Q: What does PET-OMat-S (machine-learned potential) give for Sc2Zr3C4 (C2/m)?
A: The K_0 is 140 GPa.

Task: estimate the PBEsol result for La2Pd2Al3GaGe2 (C2) (remark: doubtful: it relaxed to a cell whose proportions differ from the given one's by over 8%).
Answer: mean atomic volume 19.3 Å³ per atom

Q: What does rVV10 give for Li2IrI2Br4 (C2/m)?
A: The density of states within about 0.4 eV of the Fermi energy is 0.598 states/eV per atom, the modulus of rigidity (Hill average) is 6.51 GPa, the Young's modulus (Voigt–Reuss–Hill average) is 17.62 GPa, the maximum zone-centre vibrational frequency of the computational cell is 276.9 cm^-1, the mixing energy relative to Li2IrBr6 and Li2IrI6 in the P-31m structure is -2.481 meV per atom and the Poisson's ratio ν_H in the Hill approximation is 0.354.

Q: What does HSE06 give for Y5Sc3As2P6 (R-3m)?
A: The mean atomic volume is 21.6 Å³ per atom.

Task: estimate the PBEsol result for a (10-10) slab of Sc3RuPt2 (P-3m1) (11.8 Å film).
Answer: surface energy 1.75 J m⁻²

Q: What does HSE06 give for a (101) slab of AgCu4 (P4/mmm) (10.6 Å film)?
A: The density of states within about 0.2 eV of the Fermi energy is 0.236 states/eV per atom.

Task: estimate the PBEsol+SOC result for substitutional Cu on the Ta site in fergusonite yttrium tantalate (C2/c) (25% Cu).
Answer: net spin magnetic moment per cell 1.998 μB, largest single-site spin moment (m_max) 0.525 μB and magnitude of the largest atomic orbital magnetic moment 0.028 μB

Q: What does PBEsol give for PbGeO4 (Pnc2) (remark: doubtful: the gap is so narrow that the bands may be crossed or inverted)?
A: The calculated band gap E_g is 0.14 eV.

Task: estimate the PET-OMat-S (machine-learned potential) result for Fe6AlSi5 (Immm).
Answer: heat of formation -0.51 eV atom⁻¹

Task: estimate the HSE06 result for Mg2CdS2Se (Cmc21).
Answer: lattice parameter a 12.43 angstrom, unit-cell edge length b 7.145 angstrom and unit-cell edge length c 6.671 angstrom

Q: What does rev-vdW-DF2 give for a sheet of AuGaTe2 (Ibam) (2 layers)?
A: The calculated band gap E_g is 0.42 eV.

Q: What does r²SCAN give for IrCo7Ni2 (C2/m)?
A: The mean atomic volume is 11.2 Å³ per atom.

Task: estimate the PBEsol result for a (10-10) slab of ScRuIn (P-62m) (17.5 Å film).
Answer: surface energy 1.52 J m⁻²

Task: estimate the HSE06 result for Sb substituting for Si in SiO2 (P6322) (1 in 12) (remark: doubtful: it includes the strain energy of another functional's geometry).
Answer: substitution energy E_sub 7.10 eV

Task: estimate the LAK result for Sn substituting for In in TlSe-type InGaTe2 (I4/mcm) (1 in 8).
Answer: calculated E_gap (HOMO-LUMO) 0.000 eV

Q: What does SOGGA give for a (001) slab of Ag8Zn2Ga (C2/m) (12.2 Å film)?
A: The WF is 4.16 eV.

Task: estimate the PBEsol result for KB3H8 (P21/m).
Answer: lattice parameter a 5.149 angstrom, unit-cell edge length b 7.966 angstrom, unit-cell edge length c 5.548 angstrom and lattice angle β of the conventional cell 93.72 deg
When KB3H8 (P21/m) is measured, a = 5.573, b = 8.128, c = 5.323 Å (221 K, synchrotron powder X-ray diffraction, on the paper's own axes).

Task: estimate the PBEsol result for a (10-10)-oriented film of ordered Zr0.5Ti0.5Mn2 (about 12 Å thick, with Co for the outermost Mn) (remark: doubtful).
Answer: density of states within about 0.2 eV of the Fermi energy 1.329 states/eV per atom, spin polarisation in the vicinity of the Fermi level -5.84 % and largest single-site spin moment (m_max) 1.150 μB

Q: What does PBEsol give for the (001) surface of Pd2Au (C2/c) (6.9 Å film)?
A: The surface energy is 1.37 J m⁻².

Q: What does LDA give for an ultrathin sheet of H3OBr (R3m) (1 layer)?
A: The conduction-band effective mass is 0.50 mₑ.

Q: What does HSE06 give for a neutral Ge vacancy (next to 3 Au and 1 Ge) in Ba4Au5Ge3 (Cm) (36-atom cell)?
A: The density of states within about 0.4 eV of the Fermi energy is 0.291 states/eV per atom.

Q: What does r2SCAN+D3(BJ)-ATM give for substitutional Bi on the As site (site 4 of 4) in Ga5AlN2As4 (Cm) (1 in 12)?
A: The density of states within about 0.4 eV of the Fermi energy is 0.034 states/eV per atom.

Task: estimate the HSEsol+SOC result for a (100) slab of PbCdSnTe3 (Imm2) (4.4 Å film) (remark: doubtful: the k-points may have missed a band edge, or a crossing of bands).
Answer: calculated band gap E_g 1.22 eV

Task: estimate the rev-vdW-DF2 result for HfTi5V2N4 (Pm) (remark: doubtful: it includes the strain energy of another functional's geometry).
Answer: heat of formation -1.35 eV atom⁻¹